Simulation summary

formula & space group & functional & result & experiment \\
\hline
C$_{5}$H$_{12}$BaCl$_{2}$O$_{11}$P$_{2}$ & No. 12 & r2SCAN+rVV10 shifted to the HSE06 gap & index of refraction at 589 nm along a principal axis tilted 3° from a 1.60; refractive index along the b axis at 589 nm 1.62; index of refraction at 589 nm almost perpendicular to the ab-plane 1.64 & - \\
RaYbAgSe$_{3}$ & No. 63 & r2SCAN+rVV10 & NN Ag–Se separation 2.60 Å; NN Yb–Se separation 2.86 Å; NN Ra–Se separation 3.33 Å & - \\
C$_{10}$H$_{6}$Br$_{4}$Cl$_{2}$CuN$_{2}$ & No. 15 & r2SCAN+rVV10 & principal component of the electric field gradient at the copper site -9.41 ×10²¹ V/m²; EFG asymmetry parameter η at the Cu site 0.56; magnitude of e²qQ/h at the Cu site 50.0 MHz; max. NQR freq. (Cu) 26.3 MHz; principal component of the electric field gradient at the nitrogen site -5.07 ×10²¹ V/m²; EFG asymmetry parameter η at the N site 0.26 & - \\
Na$_{2}$LiTaS$_{4}$ & No. 111 & r2SCAN+rVV10 shifted to the HSE06 gap & n(E ⊥ c) at 589 nm 1.81; refractive index n$_{c}$ at 589 nm 1.85 & - \\
Hf$_{2}$AuC & No. 166 & r2SCAN & width of the hyperbolic region 0.00 eV; mean ε2 over 800–2500 nm (interband only, no Drude term) 31 & - \\
CrCo3Ir12 & P4/mmm & r2SCAN & J$_{s}$ 0.077 T; DOS spin polarization at E$_{F}$ -12 % & - \\
RuPtGa$_{2}$ & No. 123 & r2SCAN & E$_{form}$ -0.50 eV/atom & - \\
SrMg$_{2}$GaSi & No. 107 & r2SCAN & shear modulus of elasticity 42.0 GPa; Young's modulus 98.9 GPa; lateral contraction ratio ν 0.18; calculated density 3.35 g/cm3; K 50.9 GPa; elastic anisotropy (universal index) 0.14 & - \\
CaB2N2H10 & C2 & r2SCAN+rVV10 & m$_{e}$* 0.71 m_0 & - \\
CaIrZnGa & No. 12 & r2SCAN & C$_{46}$ 2.5 GPa & - \\
Y5AlBi2 & Pbam & r2SCAN+rVV10 & mean atomic volume 28.8 Å³/atom & - \\
Cs$_{3}$LaTe$_{2}$O$_{9}$ & No. 194 & r2SCAN & E$_{form}$ -1.92 eV/atom & - \\
Ni2Mn3W(PO4)6 & P1 & r2SCAN+U shifted to the HSE06 gap & computed offset of the absorption onset above the band gap 0.05 eV; absorption threshold for vertical transitions at α = 10 μm⁻¹ 2.47 eV; linear absorption coefficient (direct transitions, 589 nm) 0.87 per μm; η$_{max}$ of an ideal 0.5 μm thick solar cell (direct transitions only) 25.9 % & - \\
Pa$_{2}$PuO$_{7}$ & No. 166 & r2SCAN & Pa 6d orbital occupancy per atom 1.5; mean energy of the filled protactinium 6d states measured from the valence band edge -3.85 eV; Pa 5f orbital occupancy per atom 1.4; mean energy of the filled protactinium 5f states measured from the valence band edge -2.35 eV; Pu 6d orbital occupancy per atom 1.3; mean energy of the filled plutonium 6d states measured from the valence band edge -4.04 eV & - \\
Ti & P63/mmc & r2SCAN & 450 nm reflectance 54 %; 550 nm reflectance 53 %; 633 nm reflectance 55 %; 650 nm reflectance 56 % & - \\
Nb$_{2}$V$_{4}$Ga$_{3}$N$_{3}$ & No. 15 & r2SCAN & bare plasma frequency ω$_{pl}$ 1.97 eV; Fermi-surface rms average of v$_{F}$ 2.07 ×10⁵ m/s; bulk resistivity × electron mean free path 28.4 ×10⁻¹⁶ Ω m²; minimum unscreened plasma frequency 1.19 eV; plasma frequency along the direction where it is highest 2.29 eV; resistivity–mean free path product along the best axis 21.5 ×10⁻¹⁶ Ω m² & - \\
TlBa3US6 & R-3c & r2SCAN+rVV10 & computed bandgap 1.35 eV & - \\
Hf6Al7 & R-3m & r2SCAN & computed bandgap 0.00 eV & - \\
iron pyroborate (Fe$_{2}$B$_{2}$O$_{5}$) & No. 2 & GW (G₀W₀@r2SCAN) & computed bandgap 2.90 eV & band gap 3.6 eV (absorption edge from diffuse reflectance) \\
C5H12CuIN2S & P-1 & r2SCAN+rVV10 & m$_{e}$* 2.70 m_0 & - \\
Ac2BiHO & I-4m2 & r2SCAN & bare plasma frequency ω$_{pl}$ 0.29 eV; Fermi-surface rms average of v$_{F}$ 1.97 ×10⁵ m/s; minimum unscreened plasma frequency 0.23 eV; plasma frequency along the direction where it is highest 0.32 eV & - \\
LaMgCu$_{2}$Si$_{2}$ & No. 164 & r2SCAN & real relative permittivity (n² − k²) at 633 nm 3.6; imaginary part of the dielectric function at 633 nm 14 & - \\
Bi$_{2}$SnF$_{8}$ & No. 12 & r2SCAN & ΔE$_{hull}$ 74 meV per atom; atomisation energy per atom 3.83 eV/atom; calculated density 7.21 g/cm3; formation energy with SOC -2.366 eV/atom & - \\
KGdSe4 & P4/nbm & r2SCAN+rVV10 & magnetic moment per atom 0.00 μB per atom & - \\